DFT results

We ran r2SCAN+rVV10 on VO(PO4) (#85) and found that its B0 is 56 GPa.

When ThPdSn (#216) is calculated with r2SCAN+rVV10, the B0 is 109 GPa.

We ran r2SCAN+rVV10 on NbSbO4 (Pna21) and found that its B0 is 84 GPa.

When V3HC2O2 (P-3m1) is calculated with PBE, the B0 is 252 GPa.

When EuIrSn2 (#63) is calculated with r2SCAN, the B0 is 79 GPa.

We ran PBE on Tb2ReOs3 (#194) and found that its B0 is 209 GPa.

We ran PBE on LiB6 (#216) and found that its B0 is 190 GPa.

When TiVMn2Ga (#107) is calculated with r2SCAN, the B0 is 96 GPa.

When BaAu2 (#191) is calculated with r2SCAN, the B0 is 51 GPa.

We ran r2SCAN on V2CP MAX phase and found that its B0 is 238 GPa.

We ran r2SCAN on RuP (#198) (non-spin-polarized) and found that its B0 is 211 GPa.

We ran PBE on V3O2N2H (P-6m2) and found that its B0 is 277 GPa.

When Li2PdGe (#216) is calculated with r2SCAN, the B0 is 82 GPa.

We ran PBE on NiSiSe (#198) and found that its B0 is 114 GPa.

We ran r2SCAN on LuPO4 (#88) and found that its B0 is 183 GPa. In experiments on LuPO4 (I41/amd), the bulk modulus is 169.3 GPa (Hill average of elastic constants measured by Brillouin scattering).

We ran r2SCAN on Al2SnO5 (#15) and found that its B0 is 230 GPa.

We ran r2SCAN on BaPtAs (P63/mmc) and found that its B0 is 75 GPa.

We ran r2SCAN on LaAuZnGe (#63) (non-spin-polarized) and found that its B0 is 86 GPa.

When Lu7Ir5Te8 (#38) is calculated with r2SCAN, the B0 is 73 GPa.

When LuIrGa (#62) (non-spin-polarized) is calculated with r2SCAN, the B0 is 142 GPa.

When CaGdCu2Ge2 (#164) is calculated with r2SCAN, the B0 is 74 GPa.

When Th2NbVS6 (#14) is calculated with r2SCAN, the B0 is 93 GPa.

We ran r2SCAN on BeAl2TiO6 (P-1) and found that its B0 is 216 GPa.

When gamma-P3N5 is calculated with r2SCAN, the B0 is 102 GPa. As measured, it has a bulk modulus of 116 GPa (powder, synchrotron XRD in a diamond anvil cell to 32.6 GPa).